DFT results

Within r2SCAN+rVV10, HfSSe (space group P21/m) (+1.6% uniaxial strain along [001]) is found to have a strain energy of 2.381 meV/atom and a uniaxial stress (tension positive) of 2.046 GPa.

Rh2P (space group Fm-3m) was studied in PBEsol, where its volume per atom equals 13.9 Å³ per atom. Experiment gives it a volume of 13.90 Å³/atom (diffraction).

HfNb3O8 (space group Immm) was studied in MACE-MPA-0 (machine-learned potential), where its frequency of the lowest Γ-point optical mode (negative values denote imaginary frequencies) equals 69.19 cm⁻¹.

Co2PtPd (space group P4mm) (-3.6% biaxial strain in the (110) plane, other dimensions held) was studied in PBE, where its average nearest-neighbour interatomic distance equals 2.564 Å, its shortest Pd–X distance (X in the first shell) equals 2.556 Å and its largest Pd–ligand distance in the first coordination shell equals 2.631 Å.

Within HSE06@PBE, CsRbPb$_{2}$Br$_{6}$ (space group P4/mmm) (using the CsRbPb$_{2}$I$_{6}$ cell parameters) is found to have a calculated E$_{g}$ of 2.76 eV.

Within PBE, Mn3Fe3Sn2 (space group P4mm) is found to have a magnetic moment of 1.69 Bohr magnetons per atom.

layered perovskite KLaTiO$_{4}$ (under 7.5 GPa pressure) was studied in B3LYP, where its calculated E$_{g}$ equals 4.48 eV. In experiments on KLaTiO4 (P4/nmm) at ambient pressure, the band gap is 4.09 eV (powder).

cubic CdTe (space group F$\bar{4}$3m) was studied in AM05, where its calculated minimum direct energy gap equals 0.686 eV. Experimentally, it has a band gap of 1.4 eV (p-type electrode).

A 2D sheet of GeS was studied in PBEsol, where its calculated E$_{g}$ equals 1.66 eV.

Sr$_{6}$Co$_{2}$Rh$_{3}$O$_{15}$ (space group R32) was studied in PBE+U, where its ΔH$_{f}$ equals -2.21 eV/atom.

CsTlF3 (space group Fm-3m) (+0.8% biaxial strain in the (110) plane) was studied in PET-OMAD-S (machine-learned potential), where its volume per atom equals 21.8 Å³ per atom.

β-Co was studied in revPBE, where its magnetic moment equals 1.67 Bohr magnetons per atom. When it is measured, the saturation moment per atom is 1.7 μB (fcc, approximate value).

Ge$_{2}$SeTe (space group R$\bar{3}$m) (under 0.5 GPa pressure) was studied in PBEsol (remark: doubtful: the gap is so narrow that the bands may be crossed or inverted), where its calculated minimum direct energy gap equals 0.069 eV.

Within rVV10, Y$_{2}$Ge$_{2}$O$_{5}$ (space group P$\bar{3}$m1) is found to have a ΔH$_{f}$ of -2.33 eV/atom.

Within PBE, a 2D sheet of Zr$_{3}$S$_{2}$Se$_{4}$ (using the Sn$_{3}$S$_{2}$Se$_{4}$ cell parameters) is found to have an average nearest-neighbour interatomic distance of 2.634 Å, a vertical height h between the lowest and highest atoms of 3.183 Å and a ⟨d⟩ from the Zr site to its 6 NNs of 2.669 Å.

NaCoZr$_{2}$H$_{11}$ (space group C2/m) was studied in PBE+U, where its density of states within about 0.4 eV of the Fermi energy equals 0.178 states/eV per atom.

Within PBEsol, Zr$_{3}$TiO$_{8}$ (space group Amm2) is found to have a ΔH$_{f}$ of -3.39 eV/atom.

MgCdSSe (space group P3m1) ((10$\bar{1}$0) biaxial strain, ε$_{∥}$ = -2.4%, ε$_{⊥}$ = 0) was studied in PBE (remark: without LO-TO splitting), where its highest-frequency Γ mode without LO–TO splitting equals 322 cm⁻¹.

wurtzite BP (space group P6$_{3}$mc) was studied in PBE0, where its calculated E$_{g}$ equals 2.52 eV. Experiment gives BP (F-43m) a band gap of 2.0 eV (298 K).

Within PBEsol, TiO$_{2}$ (space group P4$_{2}$/nmc) (under 6 GPa pressure) is found to have a calculated E$_{g}$ of 2.43 eV. As measured, TiO2 (phase not stated) at ambient pressure has a band gap of 3.0 eV (bulk).

HfZr$_{2}$TiN$_{4}$ (space group Pmm2) (biaxial ε$_{∥}$ = -1.5%, (001) plane) was studied in PBEsol, where its volume per atom equals 10.9 Å³ per atom.

GeSi$_{3}$C$_{3}$Sn (space group C2) (biaxial ε$_{∥}$ = +3%, (001) plane) was studied in PBEsol, where its calculated E$_{g}$ equals 0.27 eV.

LiAgO (space group P-42m) was studied in PBE (remark: without LO-TO splitting), where its highest-frequency Γ mode without LO–TO splitting equals 705 cm⁻¹.

Sc2In (space group P63/mmc) was studied in LDA, where its density of states within about 0.2 eV of the Fermi energy equals 1.508 states/eV per atom.